Calculated properties

tetragonal MnRuPtCo (space group #99) by DFT (LDA) (remark: not the ground state) -> average DOS within approximately ±0.2 eV of the Fermi level 1.245 states/eV per atom, average Fermi velocity 2.454 10⁵ m/s, spin polarisation in the vicinity of the Fermi level 8.82 %, maximum local spin moment 3.120 Bohr magnetons
orthorhombic IrCo3 (space group #25) by DFT-PBEsol (remark: doubtful) -> net magnetization 1.28 Bohr magnetons per atom
trigonal ordered W0.5Mo0.5O2 (space group #164) by HSE06@PBE -> calculated direct band gap 2.010 eV
rhombohedral GdNi3Al9 (space group #155) by PBE+U -> average volume per atom 16.3 A^3/atom [experiment: volume = 16.26 Å³/atom (diffraction)]
Ga5P3As2 (space group R3m) by PBEsol+D3(BJ) -> average volume per atom 20.9 A^3/atom
Al3Sn (space group C2/m) by DFT-PBEsol -> average volume per atom 19.3 A^3/atom
rhombohedral SrSnHfZrO6 (space group #160) by HSE06@PBE -> calculated energy band gap 4.55 eV
elpasolite-type Cs2AgInF6, +1.5% uniaxial strain along [001] by DFT-PBE (remark: doubtful) -> m_h* (harmonic average over directions) 1.905 m₀
tetragonal ErNbO4 (space group #119) by DFT-PBEsol -> a-axis length 3.993 Å, c-axis lattice parameter 10.81 Å, theoretical density 6.247 g cm⁻³, mean NN distance 2.005 Å, shortest O nearest-neighbour distance 1.955 Å, first-shell O bond distance (max.) 2.132 Å
trigonal In2CrO6 (space group #162), -3% uniaxial strain along [0001] by DFT-PBEsol (remark: without LO-TO splitting) -> highest-frequency Γ mode without LO–TO splitting 749 cm⁻¹
W2ReS6, two-dimensional structure by AM05 -> average DOS within approximately ±0.2 eV of the Fermi level 0.495 states/eV per atom
orthorhombic TaCoNi2Al2 (space group #38) by MACE-MPA-0 (machine-learned potential) (remark: doubtful: it relaxed to a cell whose proportions differ from the given one's by over 8%) -> Hill-averaged shear modulus G_H 42.38 GPa, E_VRH 118.0 GPa, Poisson's ratio (Hill) 0.392, v_L (polycrystal) 5.210 km s⁻¹, speed of sound (shear waves, polycrystal) 2.193 km s⁻¹, Debye temperature from elastic constants 314.7 K
monoclinic PdNiSi2 (space group #11) by DFT-PBEsol -> a-axis length 5.352 Å, lattice constant b 3.389 Å, c-axis lattice parameter 5.837 Å, theoretical density 6.941 g cm⁻³, mean NN distance 2.327 Å, conventional unit cell angle β 90.44 °
hexagonal ordered W0.5Mo0.5N (space group #194), +1% uniaxial strain along [1-100] by DFT-PBEsol (remark: doubtful) -> strain energy 1.365 meV per atom
layered perovskite Sr2RuO4 (space group #139), -2% uniaxial strain along [100] by DFT-PBE -> calculated energy band gap 0.00 eV
Ta3Ag3Sn2 (space group P4mm) by DFT-PBE -> average DOS within approximately ±0.2 eV of the Fermi level 0.537 states/eV per atom
FeCoB2 (space group Pmc21), -3.6% biaxial strain in the (001) plane, other dimensions held by DFT-PBEsol -> average DOS within approximately ±0.2 eV of the Fermi level 0.558 states/eV per atom, spin polarisation in the vicinity of the Fermi level -53.31 %, maximum local spin moment 0.951 Bohr magnetons, mean in-plane stress (negative in compression) -32.91 GPa
trigonal YGaN2 (space group #156), -1.2% biaxial strain in the (0001) plane by DFT-PBEsol -> a-axis length 3.478 Å, c-axis lattice parameter 5.524 Å, theoretical density 5.357 g cm⁻³, mean NN distance 2.015 Å, shortest Y nearest-neighbour distance 2.150 Å, first-shell Y bond distance (max.) 2.307 Å
ScYO3 (space group R-3), on the lattice of ScInO3 by SevenNet-0 (machine-learned potential) -> C44 68.69 GPa, Poisson's ratio (Hill) 0.355, v_L (polycrystal) 7.574 km s⁻¹, speed of sound (shear waves, polycrystal) 3.590 km s⁻¹, Debye temperature from elastic constants 516.1 K
orthorhombic Hf2WTiO8 (space group #35), -3.6% uniaxial strain along [001], other dimensions held by DFT-PBEsol -> net magnetization 0.14 Bohr magnetons per atom
Cd2MgZnS2Se2 (space group Fmm2), -2.4% uniaxial strain along [010] by PBE0@PBE -> calculated direct band gap 2.887 eV
Heusler Ni2ScIn by DFT-PBE -> theoretical density 7.414 g cm⁻³, mean NN distance 2.722 Å, a-axis length 6.285 Å, average distance from the Sc site to its 8 nearest neighbors 2.722 Å
trigonal Au3In4Sn2 (space group #164), +1.5% uniaxial strain along [0001] by r2SCAN+SOC -> calculated energy band gap 0.00 eV
2H-InAs, +1% biaxial strain in the (0001) plane by DFT-PBE (remark: without LO-TO splitting) -> highest-frequency Γ mode without LO–TO splitting 195 cm⁻¹ [experiment: InAs (P63mc): highest zone-centre phonon = 217.2 cm⁻¹ (nanostructure, 78 K, Raman scattering)]